vdW-DF-cx run on chalcopyrite cadmium silicon arsenide finished: mean atomic volume = 23.8 Å³ per atom
QSGW with the vertex run on Na3MoO4Cl (space group P4/nmm), structure relaxed at the r²SCAN level finished: computed min. direct gap = 8.23 eV
r2SCANh run on aluminum arsenide (AlAs) finished: formation energy = -0.66 eV atom⁻¹; vs lab value: formation enthalpy = -27.8 kcal/mol (298 K)
r2SCAN+D3 run on lillianite Pb3Bi2S6 finished: mean atomic volume = 25.7 Å³ per atom; vs lab value: volume = 25.89 Å³/atom (diffraction)
r2SCAN0 run on filled skutterudite CeRu4P12, structure relaxed at the r²SCAN level finished: computed min. direct gap = 0.83 eV; vs lab value: band gap = 0.09 eV (filled skutterudite, resistivity)
RPBE run on NbMn2 Laves phase (remark: in its own antiferromagnetic order) finished: magnetic moment = 0.00 μB per atom
rev-vdW-DF2 run on YNiAl2 (space group Cmcm) finished: lattice parameter a = 4.035 Å, lattice constant b = 10.230 Å, cell length c = 6.845 Å
r2SCAN+rVV10 run on Cs2Cd3Te4 (space group Ibam) finished: lattice parameter a = 6.716 Å, lattice constant b = 13.124 Å, cell length c = 15.493 Å; vs lab value: a = 6.667, b = 13.01, c = 15.39 Å (diffraction, on the paper's own axes)